[HSE06] (001)-oriented triclinic InSeO3F surface (P-1, No. 2), 13.1 Å thick film: computed energy gap = 4.58 eV
[r2SCAN] (100)-oriented tetragonal TiTaSb surface (I4/mmm, No. 139), 6.0 Å thick film: D(E) averaged from about 0.2 eV below to about 0.2 eV above EF = 1.020 states/eV per atom
[r2SCAN] (010)-oriented monoclinic ordered Ga0.2Al0.8P0.4Sb0.6 surface (Cm, No. 8), 8.3 Å thick film: ionisation energy = 5.28 eV
[PBEsol] monoclinic CaAl2SiO6 (Cc, No. 9), Ni at the Al position (6-fold site), 1 in every 8 substituted (remark: doubtful): energy of substitution = 6.36 eV
[r2SCAN] tetragonal Ta4Mn (I4/m, No. 87): D(E) averaged from about 0.2 eV below to about 0.2 eV above EF = 0.783 states/eV per atom
[HSE06] monoclinic Na2Li2HfO4 (C2/m, No. 12), neutral Na monovacancy, pure-element reservoirs, 27-atom supercell (remark: doubtful: it includes the strain energy of another functional's geometry): defect formation energy = 4.20 eV
[r2SCAN] (110)-oriented monoclinic ordered PbSe0.5Te0.5 surface (P2/m, No. 10), 7.7 Å thick film: computed energy gap = 1.07 eV; vs observed: bulk PbSe0.5Te0.5 (alloy, Fm-3m): band gap 0.3 eV (300 K, optical gap)
[r2SCAN] monoclinic CaOBr (C2/m, No. 12) (remark: doubtful: it includes the strain energy of another functional's geometry): ΔEf = -2.27 eV atom⁻¹
[optPBE-vdW] AgCuTl2Cl6 (I4/mmm), (100) surface, 13.7 Å film: D(E) averaged from about 0.2 eV below to about 0.2 eV above EF = 0.226 states/eV per atom
[SOGGA] rhombohedral Ti5Ru2C3 (R-3m, No. 166), neutral antisite Ru on the Ti sublattice (site 3 of 3), 40 atoms per supercell: D(E) averaged from about 0.4 eV below to about 0.4 eV above EF = 0.546 states/eV per atom
[GAM] Bi (P63/mmc) (remark: doubtful: it relaxed to a cell whose proportions differ from the given one's by over 8%): computed energy gap = 0.00 eV; vs observed: Bi (phase not stated): band gap 0.8 eV (monolayer, planar honeycomb bonded to SiC(0001), topologically nontrivial gap)
[PBEsol] tetragonal TiPtAl5 (P4/mmm, No. 123), Ge at the Al position (12-fold site), 1 in every 20 substituted: D(E) averaged from about 0.4 eV below to about 0.4 eV above EF = 0.510 states/eV per atom
[PBEsol] Ga3Al2N2P3 (I-4m2), (100) surface, 7.2 Å film (remark: doubtful: the cells may differ in a second way, such as a distortion that only some of them made, so their differences needn't come from the stated change): surface energy σ = 0.87 J m-2
[r2SCAN] trigonal ordered Ag2Al0.5Ga0.5 (P321, No. 150): average volume per atom = 16.6 Å^3/atom
[r2SCAN] hexagonal LaIr3Pt2 (P6/mmm, No. 191), Co at the Pt position, 1 in every 12 substituted: D(E) averaged from about 0.4 eV below to about 0.4 eV above EF = 0.798 states/eV per atom, spin polarization ratio near the Fermi energy = -6.50 %, total spin moment ms of the cell = 1.896 Bohr magnetons, maximum atom-resolved spin moment = 1.934 Bohr magnetons
[r2SCAN] trigonal ordered Ga0.25Al0.75Sb (P3m1, No. 156): computed maximum gap around the Fermi energy = 0.792 eV, computed energy gap between occupied and unoccupied states = 0.792 eV